Simulation summary

| Crystal | Symmetry | Functional | Remark | Result | expt. |
|---|---|---|---|---|---|
| MgCr2O4 | Fd-3m | vdW-DF3-opt2 | - | heat of formation -2.4 eV/atom | formation enthalpy -418.54 kcal/mol (298 K) |
| pyrite-type manganese ditelluride | #205 | PBEsol | - | unit cell dimension a 6.367 angstrom | a = 6.95 Å (C2 (pyrite type), diffraction) |
| cooperite (platinum(II) sulfide) | - | revPBE+D3 | - | heat of formation -0.4 eV/atom | formation enthalpy -81.6 kJ/mol, or -0.423 eV/atom (cooperite) |
| Ba₃ThSe₇ | #44 | BEEF-vdW | - | heat of formation -1.7 eV/atom | - |
| CeB4 | P4/mbm | RPBE | - | magnetic moment 0.0 μ_B/atom | - |
| tetragonal CsAuBr3 perovskite | I4/mmm | optB88-vdW | - | heat of formation -0.9 eV/atom | - |
| alpha-manganese sulfate | - | LDA | - | computed band-gap energy 1.6 eV | - |
| manganese tetraboride | #14 | LAK | - | bulk modulus B0 269 GPa | bulk modulus 254 GPa (monoclinic, Peierls-distorted, synchrotron powder X-ray diffraction in diamond anvil cell) |
| Li3BO3 | P21/c | r2SCAN | - | ε(0) 6 | static permittivity 5 (ceramic, approximate value, microwave frequency) |
| Pb₅S₂I₆ | #12 | B3LYP | it relaxed far from the starting structure | heat of formation -0.7 eV/atom | - |
| Ca2InNbO6 | P21/c | PBE | - | ε(0) 33 | Ca(In0.5Nb0.5)O3 (alloy, perovskite): static permittivity 30 (ceramic, microwave frequency) |
| γ-CuI | F-43m | BLYP | - | speed of sound for longitudinal waves 3.08 km/s; transverse acoustic velocity 1.65 km/s; characteristic Debye temperature Θ 173 K | longitudinal speed of sound 2.797 km/s (zincblende, single crystal, 300 K, Hill average of single-crystal constants, ultrasonic pulse), Debye temperature 181 K (zincblende) |